{"compound": "Zr2AlN", "space_group": "R3m", "method": "r²SCAN", "average volume per atom [Å3/atom]": 16.4}
{"compound": "rhombohedral CuBa", "space_group": "R3̄m, No. 166", "method": "rSCAN", "average DOS within approximately ±0.2 eV of the Fermi level [states/eV per atom]": 0.648}
{"compound": "hexagonal ScLaO₃", "space_group": "P6̄m2, No. 187", "system": "cell parameters taken from LaYO₃", "method": "r²SCAN", "lowest zone-center optical phonon frequency (negative if imaginary) [cm-1]": -125.3}
{"compound": "orthorhombic K₃HF₂", "space_group": "Immm, No. 71", "method": "r2SCAN+D3(BJ)-ATM", "heat of formation [eV atom⁻¹]": -2.08}
{"compound": "orthorhombic SnPd₂Ca₂", "space_group": "Immm, No. 71", "method": "MACE-MPA-0 (machine-learned potential)", "G_VRH [GPa]": 24.54, "Young's modulus (Voigt–Reuss–Hill average) [GPa]": 64.21, "ν_VRH": 0.308, "polycrystalline longitudinal sound velocity [km/s]": 3.895, "S-wave velocity of the polycrystalline material [km/s]": 2.051, "elastic-constant Debye temperature TD [K]": 238.6}
{"compound": "monoclinic Hg₃Zn₃Se₂S₄", "space_group": "Cm, No. 8", "method": "HISS", "average volume per atom [Å3/atom]": 23.4}
{"compound": "tetragonal CGe₂Si₅", "space_group": "I4̄2m, No. 121", "method": "HSE", "heat of formation [eV atom⁻¹]": 0.13}
{"compound": "monoclinic ZnMgO₂", "space_group": "C2/m, No. 12", "system": "-1% [010] uniaxial strain", "method": "GGA-PBEsol", "theoretical minimum vertical band gap [eV]": 2.443, "expt.": "ZnMgO2 (alloy, P63mc): band gap 4.5 eV (film)"}